Calculated properties

| Formula | Symmetry | System | Theory | Remark | Result | observed |
|---|---|---|---|---|---|---|
| L10 NiFe | P4/mmm | - | EAM (force field) | without LO-TO splitting | highest-frequency Γ mode without LO–TO splitting 297 cm⁻¹ | - |
| hcp Cd | P63/mmc | - | CHGNet 0.3.0 (machine-learned potential) | - | bulk modulus 39 GPa | bulk modulus = 47 GPa |
| tetragonal Fe2IrNi5 | I4/mmm | - | SevenNet-0 (machine-learned potential) | - | Voigt–Reuss–Hill shear modulus 50.20 GPa; Hill Young's modulus EH 136.8 GPa; C11 260.2 GPa; C12 97.24 GPa; C13 142.8 GPa; C33 208.8 GPa | - |
| InAl2As3 | P3m1 | - | DFT-PBEsol | - | a 4.111 Å; c-axis lattice parameter 10.08 Å; ρ 4.428 g/cm³; average nearest-neighbor distance 2.482 Å; smallest first-neighbour distance of indium 2.576 Å; longest In bond length in the first coordination shell 2.631 Å | - |
| trigonal PbZnSSe | P3m1 | at p = 2 GPa | vdW-DF2 | - | V/N 30 Å³/atom | - |
| Mg3Fe2Ga | Fd-3m | - | DFT-PBE | - | net spin moment 0.7 μB/atom | - |
| trigonal W3MoCrN5 | P3m1 | uniaxial [0001] strain of -1% | DFT-PBEsol | - | V/N 10 Å³/atom | - |
| monoclinic Pb4SSe2Te | Pm | - | MS2 | - | calculated band gap 0.4 eV | - |
| cubic NiSi2 | Fm-3m | (001) plane strained biaxially by +1.2% | GFN1-xTB (tight binding) | - | lowest zone-center optical phonon frequency (negative if imaginary) 165.8 cm⁻¹ | - |
| trigonal WMoSe3Te | P3m1 | uniaxial [1-100] strain of -0.75% | PET-OMat-S+D3(BJ) (machine-learned potential) | - | V/N 21 Å³/atom | - |
| monoclinic CuInW2O8 | P2 | uniaxial [001] strain of -1% | DFT-PBEsol | - | V/N 11 Å³/atom | unstrained CuInW2O8 (C2/c): volume = 11.68 Å³/atom (diffraction) |
| orthorhombic HfTa2C3 | Cmmm | - | rSCAN | doubtful: it includes the strain energy of another functional's geometry | relative energy vs. I4/mmm ordering -4.325 meV per atom | - |
| TiCoCu | Imma | - | DFT-r2SCAN | - | a 4.648 Å; b 4.820 Å; c-axis lattice parameter 6.693 Å; ρ 7.546 g/cm³; average nearest-neighbor distance 2.482 Å | - |
| rhombohedral NaLiTa2O6 | R3 | - | SevenNet-l3i5 (machine-learned potential) | - | C44 58.15 GPa; Poisson's ratio (Voigt–Reuss–Hill average) 0.241; longitudinal acoustic velocity (polycrystalline average) 5.249 km/s; transverse acoustic velocity vT in polycrystalline form 3.067 km/s; θD from elastic constants 446.0 K | - |
| Ba2TiSnO6 | P4/mmm | - | PBE0 | - | calculated band gap 4.0 eV | - |
| hexagonal NbP | P-6m2 | - | SevenNet-0 (machine-learned potential) | - | lowest zone-center optical phonon frequency (negative if imaginary) 253.4 cm⁻¹ | - |
| trigonal CdHgMn2S4 | P3m1 | - | optB88-vdW | not the ground state | max. atomic spin moment ms 4.635 Bohr magnetons | - |
| cubic Zr6CoZn | Pm-3 | - | SevenNet-0 (machine-learned potential) | - | formation energy from the elements 0.0 eV atom⁻¹ | - |
| antifluorite Rb2Se | Fm-3m | - | DFT-PBEsol | - | V/N 42 Å³/atom | volume = 42.97 Å³/atom (diffraction) |
| NiFePBr | - | 2D sheet, uniaxially strained in-plane by -1.6%, normal to a shortest lattice vector | DFT-PBEsol | - | transverse in-plane strain ε_trans 0.466 % | - |
| LuIn3O6 | R3 | - | DFT-PBE | - | CBM effective mass 0.23 m_0 | - |
| orthorhombic La3NbO7 | Cmcm | +2.4% strain along [100], no Poisson relaxation | DFT-r2SCAN | - | average nearest-neighbor distance 2.170 Å; smallest first-neighbour distance of oxygen 2.003 Å; longest O bond length in the first coordination shell 2.460 Å | - |
| monoclinic Pd3PtGe2Ga2 | Pm | - | DFT-r2SCAN | doubtful: it includes the strain energy of another functional's geometry | formation energy from the elements -0.5 eV atom⁻¹ | - |
| zinc-blende AgBr | - | (001) plane strained biaxially by +1% | DFT-PBE | doubtful | total (electronic + ionic) dielectric constant 8 | unstrained AgBr (face centered cubic, Fm-3m): static permittivity = 13.1 |
| trigonal HfSnS4 | P-3m1 | - | DFT-r2SCAN | - | hole effective mass (harmonic mean over directions) 0.912 m_0 | - |
| hexagonal Be2Hf2AlSb | P-6m2 | (0001) plane strained biaxially by -1.6% | rVV10 | - | electronic DOS in a window of about ±0.2 eV centered on the Fermi energy 0.136 states/eV per atom | - |
| tetragonal ZrSe2 | I41/amd | - | PBE+D3(BJ) | - | electronic DOS in a window of about ±0.2 eV centered on the Fermi energy 0.089 states/eV per atom; total energy with respect to the P42/nmc structure -85.47 meV per atom | - |
| rhombohedral Sr2BiTaO6 | R-3 | (0001) plane strained biaxially by +2% | DFT-HSE06 | - | calculated band gap 3.3 eV | - |
| β-AgBiSe2 | - | - | DFT-PBE | - | calculated band gap 0.2 eV | AgBiSe2 (P-3m1): band gap = 0.6 eV (at an unstated temperature) |
| Pb2SSe | P4/mmm | +2% uniaxial strain along [001] | DFT-PBE | - | V/N 29 Å³/atom | - |
| tetragonal BaTiO3 | P4mm | - | DFT-PBE | doubtful | V/N 13 Å³/atom | volume = 12.81 Å³/atom (298 K, diffraction) |
| monoclinic SrCaNi4As4 | C2/m | - | rSCAN | doubtful: it includes the strain energy of another functional's geometry | formation energy from the elements -0.7 eV atom⁻¹ | - |